Computed values

hexagonal Ge1 Si1 (P6_3/mmc, hexagonal), -2.4% [11-20] uniaxial strain by PET-OMat-S (machine-learned potential) → average volume per atom 21.6 Å^3/atom
cubic antiperovskite Ca3SbN, -2% [110] uniaxial strain by PET-OMat-S (machine-learned potential) → average volume per atom 22.8 Å^3/atom; vs expt.: unstrained Ca3SbN (Pm-3m): volume = 22.87 Å³/atom (diffraction)
rhombohedral Al1 Ga2 In1 O6 (R3, rhombohedral), in the unit cell of ScInGa2O6 by DFT (PBE) → theoretical minimum direct band gap 2.265 eV
monoclinic B2 Co1 Ni1 (P2_1/m, monoclinic) by PET-OMat-S (machine-learned potential) → incompressibility 277 GPa
orthorhombic Ge2 O8 Si1 Sn1 (Cmm2, orthorhombic), under biaxial strain of +1% in the (001) plane by HSE06@PBE → theoretical band gap Eg 3.10 eV
RbN2 (I4/mmm) by DFT (PBE) → elastic stiffness constant C44 3.09 GPa
monoclinic Pd1 Pt3 Se3 Te1 (Pm, monoclinic) by DFT (PBEsol) → theoretical band gap Eg 0.00 eV
beta-Si3N4 (P6_3/m, hexagonal), under biaxial strain of +0.75% in the (0001) plane by DFT (PBE) → electron band mass 0.51 m0; vs expt.: Si3N4 (amorphous): electron mass = 0.5 m_e (film, approximate value)
SrCdZnAs2 (P3m1), +3% biaxial strain in the (0001) plane, other dimensions held by r²SCAN+D4 → theoretical band gap Eg 0.30 eV
Al2PAs (R3m) by PW91 (remark: without LO-TO splitting) → highest phonon wavenumber at q = 0 (without LO–TO splitting) 409 cm-1
defect chalcopyrite ZnIn2Te4, at 3 GPa by DFT (PBEsol) → relative change in volume ΔV/V0 -7.787 %
Nb3Mo3Al2 (R32), -1% biaxial strain in the (0001) plane by DFT (PBE) → average volume per atom 16.4 Å^3/atom
In5GaSe6, sheet by DFT (PBEsol) (remark: doubtful) → CBM depth below vacuum 4.35 eV
ZrSe2 (P-3m1) by HSE06 hybrid DFT (remark: doubtful: the step to a band edge, which was taken from another method's bands, may not hold here) → theoretical minimum direct band gap 1.683 eV; vs expt.: smallest direct gap = 1.61 eV
TaNbP2 (Imm2), +1.2% biaxial strain in the (010) plane by r2SCAN meta-GGA → theoretical band gap Eg 0.00 eV
orthorhombic Ge2 Nb1 Si2 Ta1 Ti2 (Pmm2, orthorhombic), under biaxial strain of +1% in the (010) plane by DFT (PBE) → lattice constant a 3.656 Å, lattice parameter b 4.616 Å, c-axis length 7.652 Å, D_calc 7.343 g/cm^3, average nearest-neighbour interatomic distance 2.606 Å, min. Ti–1NN distance 2.565 Å
orthorhombic B6 La3 Mn8 (Fmmm, orthorhombic) by DFT (PBE) → lattice constant a 5.346 Å, lattice parameter b 9.527 Å, c-axis length 17.23 Å
InGaPSb (R3m) by PET-OMAD-S (machine-learned potential) → average volume per atom 26.9 Å^3/atom
ZnO (F-43m), +2% biaxial strain in the (111) plane by PBEsol+D3(BJ) → total energy per atom referenced to zero strain 7.094 meV atom⁻¹, mean in-plane stress (negative in compression) 4.673 GPa
rock-salt VN (Fm-3m) by DFT (PBEsol) → average volume per atom 8.5 Å^3/atom; vs expt.: volume = 8.77 Å³/atom (diffraction)
Sn5Si7 (Cm) by DFT (PBEsol) → theoretical minimum direct band gap 0.272 eV
rhombohedral Ge3 Si1 Sn6 (R3m, rhombohedral) by MACE-MPA-0 (machine-learned potential) → formation enthalpy 0.09 eV per atom
orthorhombic Ba1 O6 Pb1 Zr2 (Pmm2, orthorhombic) by DFT-LDA → softest optical mode frequency at q = 0 (negative if unstable) 46.96 cm-1, mean electronic dielectric constant ε∞ 5.471
tetragonal Au1 Mn4 Zn3 (P4/mmm, tetragonal) by DFT (PBEsol) → near-Fermi-level density of states (DOS, window half-width ≈ 0.2 eV) 0.636 states/eV per atom, spin polarization around the Fermi energy -34.45 %, maximum atom-resolved spin moment 3.613 Bohr magnetons
Y2Co2In (P4/mbm) by DFT (PBE) → magnetic moment per atom 0.18 μB per atom
As4 S3 Se3, 2D slab, biaxially strained in plane by -1% by HSE06@PBE → theoretical minimum direct band gap 1.677 eV
trigonal Al3 B5 N8 (P3m1, trigonal) by r²SCAN+D3(BJ) → lattice constant a 2.624 Å, c-axis length 27.00 Å, D_calc 2.549 g/cm^3, average nearest-neighbour interatomic distance 1.625 Å, min. Al–1NN distance 1.653 Å, distance from aluminum to the furthest atom in its first coordination sphere 2.035 Å
TaNb3As2Sb2 (Pmm2) by DFT (PBE) → average volume per atom 19.9 Å^3/atom
rhombohedral B3 C3 Ce1 (R3m, rhombohedral) by DFT (PBEsol) → maximum atom-resolved spin moment 0.105 Bohr magnetons
rhombohedral N7 Nb1 Ti4 Zr2 (R-3m, rhombohedral), under biaxial strain of +1.5% in the (0001) plane by PET-OMAD-S (machine-learned potential) → average volume per atom 10.3 Å^3/atom
CoNi2Cu2 (I4/mmm) by r2SCAN meta-GGA (remark: doubtful: it includes the strain energy of another functional's geometry) → formation enthalpy 0.09 eV per atom
WCo3 (Pmmm), no spin by DFT (PBE) → near-Fermi-level density of states (DOS, window half-width ≈ 0.4 eV) 1.389 states/eV per atom